- rhombohedral Ni2Se3(10-11) slab (R-3c), film 5.0 angstroms in thickness: AM05 vacuum work function 4.98 eV
- hexagonal SrPdP(11-20) slab (P63/mmc), film 10.2 angstroms in thickness: PBEsol vacuum work function 3.66 eV
- tetragonal TiCoPtGa(100) slab (I-4m2), film 3.9 angstroms in thickness: r2SCAN vacuum work function 4.32 eV
- tetragonal Ba2NiO4(001) slab (I4/mmm), film 19.3 angstroms in thickness: r2SCAN vacuum work function 3.14 eV
- rhombohedral PdRhSe3(10-10) slab (R-3), film 7.3 angstroms in thickness: r²SCAN+SOC vacuum work function 5.21 eV
- Mn2Hg5, (100) film, ~10 Å thick, outermost Hg replaced by Ag: HSE06 vacuum work function 4.16 eV
- BaMgIn3 (I-4m2), (100) surface, 4.8 Å film: mTASK vacuum work function 2.70 eV
- rhombohedral Ru2RhCoAl4(11-20) slab (R3m), film 4.2 angstroms in thickness: PBEsol vacuum work function 4.72 eV
- orthorhombic Sc7Rh2Se2(010) slab (Imm2), film 14.0 angstroms in thickness: HSE06 vacuum work function 3.63 eV
- monoclinic Pt2AuZn6(001) slab (C2/m), film 15.7 angstroms in thickness: PBEsol vacuum work function 3.97 eV
- Sc2HfZn6 (P6/mmm), (10-10) surface, 19.3 Å film: optB88-vdW vacuum work function 4.26 eV
- hexagonal YPt2Al(10-10) slab (P63/mmc), film 7.5 angstroms in thickness: LDA vacuum work function 3.72 eV
- orthorhombic Ni3P(001) slab (Cmcm), film 6.6 angstroms in thickness: r²SCAN+rVV10 vacuum work function 4.01 eV
- hexagonal ZrIrAs(11-20) slab (P-6m2), film 10.8 angstroms in thickness: rMS-RPBEl vacuum work function 3.91 eV
- tetragonal Ge2C(100) slab (I-4m2), film 3.5 angstroms in thickness: PBEsol vacuum work function 4.25 eV
- tetragonal LaNiCuSi2(100) slab (P4/nmm), film 4.1 angstroms in thickness: HSE06 vacuum work function 2.78 eV
- Pd6Cu2Ge (C2/m), (100) surface, 8.0 Å film: r²SCAN+SOC vacuum work function 4.57 eV
- monoclinic TaNbN(001) slab (P21/m), film 10.8 angstroms in thickness: r2SCAN vacuum work function 3.72 eV
- tetragonal AuCu2SiS4(100) slab (I-42m), film 5.4 angstroms in thickness: r²SCAN+SOC vacuum work function 6.18 eV
- tetragonal TaNb4Ge3(101) slab (I4/mcm), film 9.1 angstroms in thickness: PBEsol vacuum work function 4.16 eV
- monoclinic Ti2W2C3(001) slab (C2/m), film 10.3 angstroms in thickness: PBEsol vacuum work function 4.16 eV
- rhombohedral VSe2 (R3m), sheet, 3-layer: rVV10 vacuum work function 5.44 eV; vs expt.: VSe2 (P-3m1): work function 5 eV (film, 1 layer, 300 K, synchrotron photoemission)
- orthorhombic MoNi3(001) slab (Pmmn), film 4.4 angstroms in thickness: r2SCAN vacuum work function 4.98 eV
- ScTe (P4/nmm), (110) surface, 8.4 Å film: r²SCAN+SOC (remark: doubtful) vacuum work function 3.27 eV
- hexagonal Ca2YGa6(10-10) slab (P6/mmm), film 19.0 angstroms in thickness: LDA vacuum work function 4.30 eV
- PdSnSe2 (R-3m), (11-20) surface, 5.9 Å film: rVV10 vacuum work function 4.77 eV
- V3W3Mo (P-1), (100) surface, 9.2 Å film: MVS vacuum work function 4.06 eV
- tetragonal LaRhNiAl2(100) slab (P4/nmm), film 4.3 angstroms in thickness: BEEF-vdW vacuum work function 2.87 eV
- hexagonal Y2IrGa3(10-10) slab (P63/mmc), film 14.1 angstroms in thickness: mBEEF vacuum work function 3.21 eV
- monoclinic Pb3SnS4(010) slab (C2/m), film 6.2 angstroms in thickness: HSE06 vacuum work function 3.67 eV
- tetragonal Sc2TiZn3(110) slab (P4/mmm), film 13.7 angstroms in thickness: r2SCAN vacuum work function 3.97 eV
- TiNb4Mo5 (P4/mmm), (110) surface, 9.0 Å film: PBEsol vacuum work function 4.55 eV